Simulation summary

Na₄TeO₅ (P1̄, no. 2) by r²SCAN → V/N 12.1 Å³ per atom; vs experiment: volume = 11.88 Å³/atom (diffraction)
Sr7Si21N32 (Cm) by r²SCAN → V/N 12.1 Å³ per atom
Ta₃MoS₈ (Pm, no. 6) by r2SCAN+rVV10 → V/N 19.4 Å³ per atom
Al₂Ge₅O₁₃ (C2/c, no. 15) by r2SCAN+rVV10 → V/N 9.0 Å³ per atom
Ba₄La₂Ti₃Nb₂O₁₈ (R3̄m, no. 166) by HSE → V/N 13.2 Å³ per atom
K₃Sr₅Ge₄Ta₄O₂₄ (P4̄3m, no. 215) by r²SCAN → V/N 11.8 Å³ per atom
CsOs₁₂Si₁₀As₂ (P4/mmm, no. 123) by r²SCAN → V/N 15.1 Å³ per atom
YAl3S6 (P-31c) by r²SCAN → V/N 33.1 Å³ per atom